First-principles data

According to vdW-DF3-opt1, C5 Mo2 Si3 (space group No. 160) (-0.5% uniaxial strain along [0001]) has a volume of 11.3 Å³ per atom.
At the r2SCAN level, Ag1 Al1 Ti1 (space group No. 194) shows a volume of 16.5 Å³ per atom.
According to r2SCAN, SrCa5S6 (space group C2/m) has a ΔEf of -2.47 eV atom⁻¹.
According to PBEsol, C3 N3 Ta2 V4 (space group No. 156) has a second-order elastic constant C33 of 639.5 GPa, a second-order elastic constant C44 of 98.49 GPa, a Poisson's ratio from the Hill-averaged bulk and shear moduli of 0.300, a longitudinal wave velocity of the polycrystalline aggregate of 7.440 km/s, a transverse wave speed cT in a polycrystalline solid of 3.974 km/s and a Debye temperature from elastic constants of 628.2 K.
At the r2SCAN+SOC level, Ru3 V1 (space group No. 221) shows an electronic density of states near the Fermi level (within about 0.2 eV) of 1.112 states/eV per atom.
At the OFR2 level, NbSi4C5 (space group P3m1) shows a volume of 11.2 Å³ per atom.
According to r2SCAN, SrCd2PbTeSe3 (space group Pm) has a lowest q = 0 optical phonon frequency ν_opt (minus sign if imaginary) of 32.62 1/cm.
According to PBEsol, Ag2AlAsS4 (space group P1) (+2.4% biaxial strain in the (001) plane) has a unit-cell parameter a of 5.145 angstrom, a unit-cell edge length b of 6.107 angstrom, a cell length c of 6.382 angstrom, a mass per unit volume of 4.339 g/cm^3, a mean nearest-neighbour distance of 2.327 angstrom and a d_min(S–first shell) of 2.200 angstrom.
At the r2SCAN level, lithium indium telluride (space group No. 164) shows a volume of 27.4 Å³ per atom.
At the SevenNet-l3i5 (machine-learned potential) level, Au1 Cd1 Ni1 Sr1 (space group No. 160) (+4.5% biaxial strain in the (11-20) plane, other dimensions held) shows an energy relative to the unstrained structure of 26.58 meV/atom and an average in-plane stress (σxx + σyy)/2 (tensile > 0) of 3.581 GPa.
At the optB86b-vdW level, Heusler MnFe2Si shows a computed VBM–CBM gap of 0.00 eV.
At the PBE0 level, ScInGa2N4 (space group Cm) (on the lattice of ScInAl2N4) shows a computed minimum vertical band gap of 3.871 eV.
According to PBEsol, Pt3 Rh1 (space group No. 221) has an e-ph coupling constant of 0.482 and an electron mean free path (EMFP) at 300 K of 5.181 nm.
At the PBEsol level, H6 Pd1 Pt1 (space group No. 148) (+0.8% biaxial strain in the (10-10) plane) (remark: without LO-TO splitting) shows an ω_max(Γ) of 1984 1/cm.
According to EAM (force field), Pt5Ag4 (space group I4/mmm) has a volume of 15.3 Å³ per atom.
According to PBEsol+U, Ca1 Mo2 O8 Sr1 (space group No. 82) has an orientationally averaged electronic relative permittivity εr,∞ of 3.834, a n∞ (orientational average) of 1.958 and a birefringence (ne − no) of 0.007.
According to PBEsol, TiCuAl2 (space group P4/mmm) (on the lattice of ScCuAl2) has a lowest q = 0 optical phonon frequency ν_opt (minus sign if imaginary) of 117.8 1/cm.
According to PBEsol, H4PbNCl3 (space group R3) (at 4 GPa) (remark: without LO-TO splitting) has an ω_max(Γ) of 3291 1/cm.
According to PBEsol, IrCuAl4 (space group C2/m) has a lowest q = 0 optical phonon frequency ν_opt (minus sign if imaginary) of 101.1 1/cm, an e-ph coupling constant of 0.402 and an electron mean free path (EMFP) at 300 K of 8.427 nm.
At the PBEsol level, Ir2 Rh1 V1 (space group No. 123) (+2% biaxial strain in the (110) plane, other dimensions held) (remark: without LO-TO splitting) shows an ω_max(Γ) of 201 1/cm.
At the HSE06 level, MgPt3 (space group Fmmm) shows an electronic density of states near the Fermi level (within about 0.4 eV) of 0.722 states/eV per atom and a maximum zone-centre vibrational frequency of the computational cell of 276.5 1/cm.
According to r2SCAN, Ge1 Ru2 Ti1 (space group No. 123) has a Hill-averaged shear modulus GH of 120.5 GPa, an E_VRH of 310.4 GPa, a second-order elastic constant C11 of 380.9 GPa, a second-order elastic constant C12 of 191.3 GPa, a second-order elastic constant C13 of 161.4 GPa and a second-order elastic constant C33 of 404.7 GPa.
At the RS-DDH level, Al2 Se1 Te3 Zn1 (space group No. 1) shows a computed minimum vertical band gap of 2.563 eV.
At the HSE06 level, Sc2 Se4 Sn1 (space group No. 12) shows a computed VBM–CBM gap of 0.71 eV.
According to PBEsol, hexagonal molybdenum disilicide (+5.4% shear strain between [1-100] and [0001]) (remark: without LO-TO splitting) has an ω_max(Γ) of 420 1/cm. In the lab, unstrained MoSi2 (I4/mmm) shows a highest zone-centre phonon of 440 cm⁻¹ (Raman scattering).
According to AM05, SrCuO6I (space group P312) has a maximum local spin moment of 0.000 μ_B.
According to r2SCAN, CrCoNi3 (space group Cm) has a mean interatomic distance between cobalt and its 12 nearest neighbouring atoms of 2.492 angstrom and a mean interatomic distance between nickel and its 12 nearest neighbouring atoms of 2.490 angstrom.
At the SevenNet-l3i5 (machine-learned potential) level, Hf1 Sc1 Y1 (space group No. 107) shows a lowest q = 0 optical phonon frequency ν_opt (minus sign if imaginary) of 75.19 1/cm.
According to N12, Au1 Pd2 Pt1 (space group No. 123) has a lowest q = 0 optical phonon frequency ν_opt (minus sign if imaginary) of 90.65 1/cm.
According to HSE06, MoPt2-type WPt2 (at 12 GPa) has a volume of 14.5 Å³ per atom.
According to PET-OMAD-S (machine-learned potential), Ca2IrH5 (space group I4mm) has a lowest q = 0 optical phonon frequency ν_opt (minus sign if imaginary) of 157.7 1/cm.
According to r2SCAN, Ba2Ca2O2SeTe (space group P3m1) has an electron effective mass m* of 0.37 m_0.